DFT results

## Y4BiMgSe4 (space group I4/m)
r2SCAN+rVV10 results
width of the hyperbolic range of photon energy: 0.00 eV
chroma C*: 14
lightness L*: 50
redness a*: 6
yellowness b*: -13
least plasma energy over polarisations: 3.34 eV

## Ta4CoGe (space group P4/mcc)
DFT (r2SCAN) results
formation energy: -0.30 eV per atom

## BaMg6Si2As2 (space group I4/mmm), temperature: 300
Boltzmann equation in r2SCAN results
mean lattice thermal conductivity at 300 K by the Boltzmann equation in r2SCAN: 2.09 W/(m K)
lattice thermal conductivity in r2SCAN at 300 K in the worst direction: 0.54 W/(m K)
ratio of the lattice thermal conductivity in r2SCAN at 300 K in the best direction to that in the worst: 5.3
mean width of the phonons, as a share of their frequency, in r2SCAN at 300 K: 2.1 %
share of the lattice thermal conductivity that is tunnelling between modes at 300 K by the Boltzmann equation in r2SCAN: 8.73 %

## ordered WBSe2.75S0.25 (space group P-3m1)
r2SCAN+rVV10 with the gap of HSE06, with independent particles results
highest principal refractive index at 1550 nm: 3.41

## Ag2Al2Se3S (space group C2)
DFT (r2SCAN) results
formation energy: -0.78 eV per atom

## VWO4 (space group Cmmm), double counting: following, bands: r2scan, kelvin: 600, wavelength: 633
r2SCAN+DMFT at 600 K with no U on the anions, paramagnetic, from the conductivity under 0.5 eV results
remark: as a metal, which may be false
plasma energy of the conductivity under 0.5 eV by DMFT: 0.85 eV

## PdSiO2 (space group P63/mmc)
DFT (r2SCAN) results
remark: the magnetic order is undecided
net magnetic moment: 0.05 μB per atom

## PbAuF5 (space group C2/c)
r2SCAN+rVV10 results
net magnetic moment: 0.00 μB per atom

## LiPdBe4 (space group F-43m)
DFT (PBEsol) results
resistivity at 300 K: 12.1 μΩ cm

## Sr6Mg23Zn (space group Fm-3m)
DFT (r2SCAN) results
bulk modulus: 31 GPa

## Co2TeO6 (space group P42/mnm)
DFT (r2SCAN) results
volume: 9.6 Å³ per atom

## Cs2Sn5Si3B16N16F24 (space group P1), gap: HSE06, wavelength: 589, thickness: 500
r2SCAN with independent particles and HSE06's gap results
spread of the onset of absorption between polarisations: 0.30 eV
absorption coefficient at 589 nm: 0.00 per μm
limiting solar efficiency of a film 500 nm thick: 0.0 %
electronic permittivity by independent particles: 2.56
Abbe number: 34.4

## ZnSb2 (space group P21/c), temperature: 600, bands: hse06, doping: 19
Boltzmann transport at a constant relaxation time (r2SCAN's bands fitted to HSE06's, with spin-orbit coupling) results
Seebeck coefficient with 10¹⁹ electrons per cm³ at 600 K from the bands alone: -354 μV/K
conductivity mass with 10¹⁹ electrons per cm³ at 600 K: 0.34 mₑ
complexity factor with 10¹⁹ electrons per cm³ at 600 K: 3.5
peak power factor with electrons at 600 K for 10 fs: 28.9 μW/(cm K²)
peak power factor with electrons at 600 K for 10 fs along the best axis: 76.2 μW/(cm K²)
ratio of the best axis's peak power factor with electrons at 600 K to the worst axis's at that doping: 16.5

## Lu2SnC (space group R-3m)
DFT (PBEsol) results
shear modulus: 61 GPa
Young's modulus: 149 GPa

## Li2ScTiB6 (space group P2/m)
DFT (r2SCAN) results
density: 2.87 g/cm³
energy above competing phases: 68 meV/atom
cohesive energy: 5.53 eV/atom
states at Fermi level: 0.21 per eV per atom

## Al2H3F3 (space group R32)
DFT (r2SCAN) results
shear modulus: 56 GPa
Young's modulus: 115 GPa

## SrPt4P6 (space group C2/c)
hybrid DFT (HSE06) results
calculated least direct gap: 0.96 eV
calculated band gap with spin-orbit coupling: 0.84 eV

## NdCrB4 (space group Cmmm)
r2SCAN, from the elastic constants results
longitudinal sound speed of a polycrystal: 8.37 km/s
shear sound speed of a polycrystal: 5.45 km/s
Debye temperature from the elastic constants: 810 K

## ScZrMoTc3 (space group R3m)
DFT (r2SCAN) results
net magnetic moment: 0.00 μB per atom

## CuAlTe2 (space group Pmc21)
r2SCAN+rVV10 results
density: 5.31 g/cm³
energy above competing phases: 11 meV/atom
cohesive energy: 3.59 eV/atom
measured: CuAlTe2 (chalcopyrite, I-42d): density 5.5 g/cm³

## InAs (space group Pnnm)
r2SCAN+rVV10 results
calculated least direct gap: 0.49 eV
measured: InAs (F-43m): band gap 0.36 eV

## YC (space group C2/m)
r2SCAN+rVV10 results
width of the hyperbolic range of photon energy: 0.00 eV
chroma C*: 5
lightness L*: 68
redness a*: 2
yellowness b*: 5
least plasma energy over polarisations: 2.72 eV

## LuBi (space group P-6m2), temperature: 600, bands: hse06
Boltzmann transport with scattering in proportion to the density of states (r2SCAN's bands fitted to HSE06's, without spin-orbit coupling) results
Seebeck coefficient without doping at 600 K, with scattering in proportion to the density of states: 66 μV/K

## TiAuIn (space group R3m)
DFT (r2SCAN) results
formation energy: -0.34 eV per atom